Within DFT (r2SCAN), rhombohedral Pb5Si8C (space group No. 160) is found to have a ΔE_f of 0.51 eV per atom. Within PET-OMat-S (machine-learned potential), Sc2Ag (space group I4/mmm) is found to have a ΔE_f of -0.16 eV per atom. In the lab, AlFe0.5Ni0.5 (alloy, Pm-3m) shows a formation enthalpy of -89 kJ/mol, or -0.4612 eV/atom (high-temperature direct synthesis calorimetry). Within RPA@PBEsol, FeNiAl2 (space group P4/mmm) (remark: doubtful: it includes the strain energy of another functional's geometry) is found to have a ΔE_f of -0.45 eV per atom. monoclinic CaMg3Hf4Co6 (space group No. 6) was studied in DFT (r2SCAN), where its ΔE_f equals 0.13 eV per atom. cubic MnNbCo4 (space group No. 216) was studied in revTPSS (remark: doubtful: it includes the strain energy of another functional's geometry), where its ΔE_f equals -0.11 eV per atom. Within OFR2, tetragonal Hf2CrPt (space group No. 123) is found to have a ΔE_f of -0.53 eV per atom. Within DFT (PBEsol), cubic PdHgIn4 (space group No. 227) is found to have a ΔE_f of -0.21 eV per atom. Within DFT (r2SCAN), orthorhombic LaInZnTe3 (space group No. 63) is found to have a ΔE_f of -0.99 eV per atom.